DFT results

LAK gives ordered CdSe<sub>0.5</sub>Te<sub>0.5</sub> (P3m1) a computed band gap of 0.94 eV.
In experiments on bulk MoP (P-6m2), the band gap is 0 eV (a metal, no gap). optB86b-vdW predicts that the (11-20) surface of MoP (P-6m2) (6.5 Å film) has a computed band gap of 0.00 eV.
Experiment gives bulk HgSe (F-43m) a band gap of 0.0 eV (zero-gap material). PBE predicts that the (110) surface of zinc-blende HgSe (F-43m) (11.1 Å film) has a computed band gap of 0.29 eV.
PBEsol+D3(BJ) predicts that ordered Mg<sub>0.5</sub>Zn<sub>0.5</sub>Br<sub>2</sub> (C2/m) has a computed band gap of 3.23 eV.
Experiment gives ZrO2 (P21/c) a band gap of 5.5 eV. HSE06@PBE gives monoclinic ZrO<sub>2</sub> a computed band gap of 5.57 eV.
LDA predicts that a freestanding sheet of Si<sub>3</sub>C<sub>5</sub> (Cm) (layer count 1) has a computed band gap of 0.69 eV.
HSE06@PBE gives Mg<sub>5</sub>ZnO<sub>6</sub> (C2/m) a computed band gap of 5.32 eV.
As measured, TiO2 (P42/mnm) has a band gap of 3.1 eV (rutile, bulk). PBE+U predicts that rutile TiO<sub>2</sub> (P4<sub>2</sub>/mnm) has a computed band gap of 2.19 eV.
PBE0@PBE gives Sn<sub>2</sub>SiGeO<sub>8</sub> (Imm2) a computed band gap of 4.25 eV.
WC predicts that ZnCd3Te3Se (R3m) has a computed band gap of 0.66 eV.
PBEsol predicts that the WMo<sub>5</sub> (100) surface (P2/m) (film thickness 8.1 Å) has a computed band gap of 0.00 eV.
Experimentally, bulk TaN (ε, hexagonal B35) has a band gap of 0 eV (a metal, no gap). r2SCAN predicts that the TaN (11-20) surface (P-6m2) (film thickness 5.8 Å) has a computed band gap of 0.00 eV.
Measurements on bulk PbSe (cubic, Fm-3m) find a band gap of 0.28 eV (direct). LDA predicts that the rock-salt PbSe (001) surface (Fm-3m) (film thickness 15.3 Å) has a computed band gap of 0.55 eV.
PBE gives the (11-20) surface of AgCuI2 (P3m1) (6.5 Å film) a computed band gap of 2.13 eV.
In experiments on bulk HfO2 (monoclinic, P21/c), the band gap is 6.0 eV (approximate). HSE06@PBE predicts that the (010) surface of monoclinic HfO2 (P21/c) (10.3 Å film) has a computed band gap of 3.28 eV.
HSE06@PBE predicts that a freestanding sheet of PbSnO<sub>2</sub> (P4/nmm) (5L) has a computed band gap of 1.26 eV.
PBEsol predicts that Be10HfZr (P6/mmm) has a computed band gap of 0.00 eV.
HSE06@PBE gives GeF2 (P41212) a computed band gap of 5.04 eV.
r2SCAN predicts that the (010) surface of Fe2Co2PtNi (Amm2) (7.3 Å film) has a computed band gap of 0.00 eV.
PBE0@PBE predicts that the ordered Sn<sub>0.25</sub>Si<sub>0.75</sub> (110) surface (C2/m) (3.9 Å slab, dangling bonds saturated with H) has a computed band gap of 4.37 eV.
LDA gives a freestanding sheet of Sn<sub>2</sub>Pt<sub>2</sub>S<sub>7</sub>Se (Cm) (layer count 1) a computed band gap of 1.49 eV.
PBE+D3 gives In<sub>2</sub>GaAs<sub>3</sub> (Cm) a computed band gap of 0.00 eV.
Measurements on NbPS (Immm) find a band gap of 0 eV (a metal, no gap). PBEsol predicts that NbPS (Immm) has a computed band gap of 0.00 eV.
HSE06@PBE predicts that rock-salt BaTe (Fm-3m) has a computed band gap of 2.30 eV.
HSE06 gives B2Al2P3As (Amm2) a computed band gap of 1.21 eV.
Experiment gives Pb0.5Sr0.5TiO3 (alloy) an optical gap of 3.55 eV (film). PBE0 gives SrPbTi<sub>2</sub>O<sub>6</sub> (I-42m) a computed band gap of 3.81 eV.
PBE gives the WMoGe<sub>2</sub>Si<sub>2</sub> (010) surface (Cmmm) (film thickness 16.2 Å) a computed band gap of 0.00 eV.
LDA gives the (10-11) surface of GeSb2Te4 (R-3m) (7.3 Å film) a computed band gap of 0.00 eV.
optB88-vdW gives the CoAl<sub>6</sub> (001) surface (C2/m) (film thickness 6.3 Å) a computed band gap of 0.00 eV.
PBE+D3(BJ) predicts that TaMoS<sub>4</sub> (Cm) has a computed band gap of 0.00 eV.
In experiments on KLuS2 (R-3m), the optical gap is 4.03 eV (at room temperature, by photoluminescence excitation, on Eu-doped single-crystalline platelets). HSE06@PBE predicts that the (11-20) surface of KLuS2 (R-3m) (8.0 Å film) has a computed band gap of 3.66 eV.
PBE predicts that the ordered Sn<sub>0.25</sub>Si<sub>0.25</sub>Ge<sub>0.5</sub> (001) surface (C2/m) (7.1 Å slab, dangling bonds saturated with H) has a computed band gap of 0.97 eV.